Computed values

[PBE] VW3Si8 in No. 71, (0 1 0) surface, 7.9 Å film: electron work function = 4.41 eV
[mBJ] O3-KCrS2: maximum spin magnetic moment on a single atom = 2.833 μ_B [experiment: ordered moment = 3.04 μB (powder, for Cr, neutron diffraction)]
[PBE0@PBE] ordered Ge0.5Si2.5N4 in No. 82, Si-site Bi (site 2 of 2), 1 in 20: calculated maximum gap around the Fermi energy = 2.079 eV, calculated energy separation between the highest filled and lowest empty states = 1.826 eV, total magnetization of the cell = 1 μ_B, maximum spin magnetic moment on a single atom = 0.124 μ_B
[rev-vdW-DF2] TiRuGe in No. 129, Ge-site Si, 1 in 8: D(E) averaged from about 0.4 eV below to about 0.4 eV above EF = 0.558 states/eV per atom
[r2SCAN] diamond cubic Si in Fd-3m, (111) surface, 12.6 Å film, hydrogen-capped: ionisation energy = 4.90 eV
[LDA] MnFeTe2 in No. 164, (10-10) surface, 10.8 Å film (remark: doubtful: it includes the strain energy of another functional's geometry): surface formation energy = 0.94 J m⁻²
[EAM (force field)] Fe2PtNi in No. 47 (remark: without LO-TO splitting): ω_max(Γ) = 280 cm-1
[PET-OMAD-S+D3(BJ) (machine-learned potential)] cubic AlP: cell volume per atom = 20.0 Å^3/atom
[PBE] MnO2 in No. 102: calculated maximum gap around the Fermi energy = 0.469 eV, calculated energy separation between the highest filled and lowest empty states = 0.469 eV [experiment: MnO2 (β): band gap = 0.26 eV (thermal gap from intrinsic conduction, intrinsic conductivity vs temperature)]
[EAM (force field)] AlCo3 in Pm-3m: Voigt–Reuss–Hill shear modulus = 165.5 GPa, Young's modulus (Voigt–Reuss–Hill average) = 389.4 GPa, mixing energy relative to Al and Co in the Fm-3m structure = -305.5 meV/atom, Poisson's ratio νH in the Hill approximation = 0.177, polycrystalline longitudinal elastic wave velocity vl = 6.986 km s⁻¹, aggregate shear-wave velocity VS = 4.377 km s⁻¹
[PBEsol] WMoC in No. 14, (0 0 1) surface, 12.1 Å film: surface formation energy = 3.48 J m⁻²
[r2SCAN] Cd3SiO5 in No. 129: calculated maximum gap around the Fermi energy = 1.403 eV, calculated energy separation between the highest filled and lowest empty states = 1.403 eV
[LAK] Hf2Zr2C3N in No. 160, neutral C monovacancy (next to 6 Hf), 32-atom cell: D(E) averaged from about 0.4 eV below to about 0.4 eV above EF = 0.196 states/eV per atom
[PBE] fcc Cd, (0 0 1) surface, 11.3 Å film (remark: doubtful): D(E) averaged from about 0.2 eV below to about 0.2 eV above EF = 0.444 states/eV per atom
[rev-vdW-DF2] Hf2CN in No. 166: D(E) averaged from about 0.4 eV below to about 0.4 eV above EF = 0.213 states/eV per atom
[PW91] rutile TiO2 in P42/mnm, (100) surface, 4.6 Å film: calculated minimum vertical band gap = 3.262 eV [experiment: bulk TiO2 (rutile, P42/mnm): smallest direct gap = 3.2 eV]
[r2SCAN] Ti3HfCN3 in No. 160, Hf-site Bi, 1 in 4: D(E) averaged from about 0.4 eV below to about 0.4 eV above EF = 0.346 states/eV per atom
[r2SCAN] HfTe2 in No. 164, two-dimensional crystal, 4 layers: D(E) averaged from about 0.2 eV below to about 0.2 eV above EF = 0.215 states/eV per atom
[BLYP] corundum-type Ti2O3 in R-3c (remark: doubtful): D(E) averaged from about 0.2 eV below to about 0.2 eV above EF = 0.399 states/eV per atom
[HSE06] MgMnMo2N4 in No. 164: maximum spin magnetic moment on a single atom = 4.149 μ_B
[PBE] TiVC2 in No. 166, (11-20) surface, 4.5 Å film: surface formation energy = 3.41 J m⁻²
[PBE] half-Heusler ZrPdSn, Sn-site P, 1 in 8: calculated maximum gap around the Fermi energy = 0.488 eV, calculated energy separation between the highest filled and lowest empty states = 0.000 eV
[revPBE] CaCo2P2 in No. 139, (1 0 0) surface, 5.8 Å film: electron work function = 3.56 eV
[HSE06@PBE] ordered Zr0.5Hf0.5O2 in No. 11, (0 1 0) surface, 6.9 Å film: EA = 1.77 eV
[MACE-MPA-0 (machine-learned potential)] FeCo2Ni2 in No. 12: Voigt–Reuss–Hill shear modulus = 88.02 GPa, Young's modulus (Voigt–Reuss–Hill average) = 228.3 GPa, Poisson's ratio νH in the Hill approximation = 0.297, polycrystalline longitudinal elastic wave velocity vl = 5.924 km s⁻¹, aggregate shear-wave velocity VS = 3.183 km s⁻¹, θD from elastic constants = 473.9 K
[PBE] Ga2AlPAs2 in No. 156, (11-20) surface, 8.0 Å film: EA = 4.04 eV
[PBEsol] α-Co in No. 194, Au substitutional, 2.78% Au: D(E) averaged from about 0.4 eV below to about 0.4 eV above EF = 0.957 states/eV per atom, electron spin polarization in an energy window around EF = -53.98 %, total magnetization of the cell = 56 μ_B, maximum spin magnetic moment on a single atom = 1.622 μ_B
[PBEsol] brannerite-type CdV2O6 in C2/m, (010) surface, 3.5 Å film: surface formation energy = 0.56 J m⁻²
[MACE-MPA-0 (machine-learned potential)] TiAs in No. 194, neutral Ti self-interstitial, 32-atom cell, Ti-rich (remark: doubtful): defect formation energy = 1.26 eV
[PET-OMat-S (machine-learned potential)] In6N5P in No. 156, In-site Zn (site 2 of 6), 1 in 24: ΔE_sub = 0.58 eV
[RPBE] LiH in No. 225, (0 0 1) surface, 4.0 Å film: EA = 1.68 eV
[PET-OMat-S (machine-learned potential)] Ga6N5P in No. 156: ΔHf = -0.37 eV atom⁻¹